PBE0 run on L12 PdAu3 in Pm-3m finished: volume = 16.9 Å³ per atom
optB88-vdW run on hexagonal Er in P63/mmc, hexagonal finished: isotropic shear modulus = 29.2 GPa, isotropic Young's modulus = 72.4 GPa, isotropic Poisson's ratio = 0.240, elastic constant C11 = 83.0 GPa, elastic constant C12 = 25.5 GPa, elastic constant C13 = 27.0 GPa [experiment: shear modulus 29.6 GPa (hcp), Young's modulus 70 GPa, Poisson's ratio 0.237 (hcp, 300 K), C11 86.3 GPa (hcp, single crystal, 298 K), C12 30.5 GPa (hcp, single crystal, 298 K, adiabatic), C13 22.7 GPa (hcp, single crystal, 298 K)]
DFT (r2SCAN) run on pyrochlore Yb2Ti2O7 finished: lattice constant a = 10.021 Å [experiment: a = 10.03 Å (cubic pyrochlore, 300 K, powder X-ray diffraction)]
optB88-vdW run on tetragonal FeGa3 in P42/mnm, tetragonal finished: volume = 16.1 Å³ per atom [experiment: volume 16.12 Å³/atom (diffraction)]
hybrid DFT (HSE06) run on Fe2SiO4 in Pnma finished: calculated band gap = 3.14 eV
r2SCAN+rVV10 with independent particles and HSE06's gap, where absorption reaches 1 per μm run on monoclinic K3Ta2AsSe11 in Cc, monoclinic, at the r2SCAN+rVV10 geometry (remark: by direct transitions alone, 0.05 eV above the indirect gap) finished: calculated optical gap = 2.02 eV
MS2 run on ZnWO4 in P2/c finished: longitudinal speed of sound = 5.36 km/s, transverse speed of sound = 2.59 km/s, Debye temperature = 387 K
r2SCAN0 run on ZnSnSb2 in I-42d finished: lattice constant a = 6.283 Å, lattice constant c = 12.592 Å [experiment: a = 6.273, c = 12.546 Å (chalcopyrite, 298 K)]
rVV10 run on YBCO (Ba2YCu3O7) finished: bulk modulus = 118 GPa [experiment: bulk modulus 70.8 GPa (295 K, bulk YBCO with microcracks)]
r2SCAN+rVV10 run on cubic YbTe in Fm-3m, cubic finished: cohesive energy = 4.21 eV per atom
DFT (PBE) run on tetragonal Fe2As in P4/nmm, tetragonal finished: formation energy = -0.06 eV per atom
r2SCAN0 run on BiSbTeSe2 in R3m finished: calculated band gap = 1.53 eV [experiment: BiSbTeSe2 (tetradymite solid solution, R-3m): band gap 0.3 eV (77 K, scanning tunneling spectroscopy)]
rev-vdW-DF2 run on cubic ZrO2 (remark: without LO-TO splitting) finished: highest zone-center phonon frequency = 563 cm⁻¹ [experiment: ZrO2 (monoclinic, P21/c): highest zone-centre phonon 757 cm⁻¹ (highest Raman-active mode, Raman spectroscopy)]
AM05 run on Tl2CeP2S7 in P21/c (remark: it relaxed far from the starting structure) finished: lattice constant a = 9.865 Å, lattice constant b = 6.694 Å, lattice constant c = 20.781 Å, cell angle β = 110.59 degrees
vdW-DF-cx run on Ba2InSbSe5 in Cmc21 finished: lattice constant a = 4.297 Å, lattice constant b = 18.885 Å, lattice constant c = 13.019 Å [experiment: a = 4.305, b = 18.968, c = 13.034 Å (153 K, diffraction, on the paper's own axes)]
LAK run on D022 VAl3 finished: net magnetic moment = 0.00 μB per atom
r2SCAN0 run on tetragonal BaC2 in I4/mmm, tetragonal finished: calculated least direct gap = 4.36 eV
r2SCANh run on tolbachite (CuCl2) finished: volume = 22.9 Å³ per atom [experiment: volume 21.92 Å³/atom (diffraction)]
r2SCAN0 run on CaCl2-type CaBr2 in Pnnm, orthorhombic finished: calculated band gap = 7.04 eV
DFT (LDA) run on monoclinic Zn2P2S6 in C2/m, monoclinic finished: formation energy = -0.45 eV per atom
HSEsol run on rock-salt BaS in Fm-3m, cubic finished: elastic constant C33 = 106 GPa, elastic constant C44 = 19.5 GPa, elastic constant C66 = 19.5 GPa
rVV10 run on L12 PdCu3 finished: formation energy = -0.09 eV per atom
r2SCAN+D4 run on orthorhombic CsDyZnTe3 in Cmcm, orthorhombic (remark: 4f levels left out) finished: calculated band gap = 1.75 eV [experiment: band gap 2.12 eV (orthorhombic, approximate)]
HSE06, changed by as much as spin-orbit coupling changes the semilocal one run on paraelectric SbSI in Pnma, orthorhombic, at the r2SCAN+rVV10 geometry finished: calculated band gap = 2.03 eV [experiment: band gap 1.89 eV (paraelectric orthorhombic Pnma, single crystal, 300 K, optical absorption spectroscopy)]